SrCa2Ga2 (100) surface (I4/mmm, tetragonal), 14.5 Å film / vdW-DF / work function 1.72 eV
Sr2ScBiO6 (R-3, rhombohedral) / MVS / electron effective mass 0.65 m_e
MnMoP2 (P63/mmc, hexagonal) / PBEsol / density of states within about 0.2 eV of the Fermi level 0.492 states/eV per atom / spin polarisation near the Fermi level -16.29 % / shear modulus (Hill average) 131.7 GPa / Young's modulus (Hill average) 325.6 GPa / elastic constant C11 316.2 GPa / elastic constant C12 114.7 GPa
germanium(IV) oxide, (001) film, about 10 Å thick / HSE06 / electron affinity 5.03 eV
LiCaGaF6 (P312), (11-20) surface, 7.6 Å film / HSE06 / calculated band gap 7.51 eV
ScAl4N5 (I-4m2), Er substituting for Sc, 1 in 5 / r2SCAN (remark: doubtful: the run may have ended in a false, metastable or unconverged electronic or spin state) / substitution energy 1.53 eV
Mg4Pd9AuP4 (Cmmm), middle pair / r2SCAN / density of states within about 0.4 eV of the Fermi level 0.229 states/eV per atom
Ta6AlGe (Pm-3, cubic), Sb replacing Ge (Sb_Ge), 1 in 4 / r2SCAN+SOC / substitution energy 0.13 eV
Mo2SSe3 (Pmc21, orthorhombic), sheet, 1 layer / optB86b-vdW (remark: doubtful) / ionization potential 5.79 eV
SnSi5C6 (Cm, monoclinic), In replacing Si (In_Si) (site 2 of 5), 1 in 15 / PBEsol / substitution energy 3.31 eV
Mo4AlS8 (001) surface (I-4m2, tetragonal), 4.8 Å film / LDA / magnetic moment 0.00 μB/atom
Rb2MoBr5I (I4mm, tetragonal) / HISS / largest spin moment on one atom 1.688 μB
Ti3AuN2 (P63/mmc, hexagonal), neutral Ti on the Au site (Ti_Au), 48-atom cell / r2SCAN / density of states within about 0.4 eV of the Fermi level 0.560 states/eV per atom
tetragonal silicon(IV) sulfide (I-42d, tetragonal), Fe replacing Si (Fe_Si), 6.25% Fe / r2SCAN / net spin moment of the cell 4 μB / largest spin moment on one atom 3.182 μB
Ti2WMn3 (P4/mmm, tetragonal) / PBEsol / spin polarisation near the Fermi level -15.86 % / shear modulus (Hill average) 100.8 GPa / Young's modulus (Hill average) 264.0 GPa / elastic constant C11 440.9 GPa / elastic constant C12 136.5 GPa / elastic constant C13 124.5 GPa
NbSe2Br2 (C2/m, monoclinic), sheet, 1 layer / r2SCAN+D3(BJ)-ATM / formation energy -0.96 eV/atom
TaMoIr2Co4 (Amm2, orthorhombic), Cr replacing Mo (Cr_Mo), 1 in 4 / r2SCAN (remark: doubtful) / lattice constant a 4.217 Å / lattice constant b 5.334 Å / lattice constant c 9.115 Å / mean distance from the doped site to its 12 nearest neighbours 2.624 Å / change in volume per atom -0.339 %
AgSbS (Pnma), N substituting for S, 1 in 8 / r2SCAN+rVV10 / substitution energy 2.75 eV
LaVO4 (P4/nbm), (100) surface, 11.5 Å film / MS-B86bl / calculated band gap 3.23 eV [measured: LaVO4 (P21/c): optical gap = 3.4 eV (roughly, from a Tauc plot that assumes an indirect gap, at room temperature, by diffuse reflectance, on a polycrystal)]
PuRu2Si2 (I4/mmm), Hf substituting for Pu, 1 in 5 / LDA / density of states within about 0.4 eV of the Fermi level 1.499 states/eV per atom / spin polarisation near the Fermi level 63.58 % / net spin moment of the cell 19.72 μB / largest spin moment on one atom 4.733 μB
anti-PbCl2-type dirubidium telluride (110) surface, 9.4 Å film / WC / electron affinity 0.90 eV [measured: Rb2Te (phase not stated): electron affinity = 0.5 eV]
WIrO4 (Cmmm, orthorhombic) / r2SCAN / density of states within about 0.2 eV of the Fermi level 0.234 states/eV per atom
BaNiGe2 (11-20) surface (R-3m, rhombohedral), 8.1 Å film / HSE06 / calculated band gap 0.00 eV
MgZn4Se4Te (Imm2, orthorhombic) / LDA / hole mass (harmonic mean over directions) 0.268 m_e
TlCl2Br (Cm, monoclinic) / LDA (remark: doubtful: it includes the strain energy of another functional's geometry) / formation energy -0.85 eV/atom
RbFeS2 (C2/m, monoclinic), Cl replacing S (Cl_S) (2-fold site), 1 in 20 / MS-B86bl / net spin moment of the cell 1.001 μB / largest spin moment on one atom 3.044 μB
Mg2RhAu (P4/mmm, tetragonal) / MACE-MPA-0 (machine-learned potential) / shear modulus (Hill average) 38.98 GPa / Young's modulus (Hill average) 101.8 GPa / elastic constant C11 115.9 GPa / elastic constant C12 73.85 GPa / elastic constant C13 72.52 GPa / elastic constant C33 118.8 GPa
L10 AuCu (P4/mmm), Co substituting for Cu, 1 in 16 / mBEEF / density of states within about 0.4 eV of the Fermi level 0.284 states/eV per atom / net spin moment of the cell 2.028 μB / largest spin moment on one atom 1.989 μB
rubidium bisulfide (11-20) surface (R3m, rhombohedral), 7.7 Å film / HSE06 / electron affinity 1.42 eV
TiWNi2Si2 (P21/m, monoclinic) / LDA / density of states within about 0.4 eV of the Fermi level 0.630 states/eV per atom
AgS2 (001) surface (Pa-3, cubic), 12.2 Å film / HISS+SOC / calculated band gap 0.00 eV
RbNaPb2SbAs (Cm) / r2SCAN / volume 34.4 Å³/atom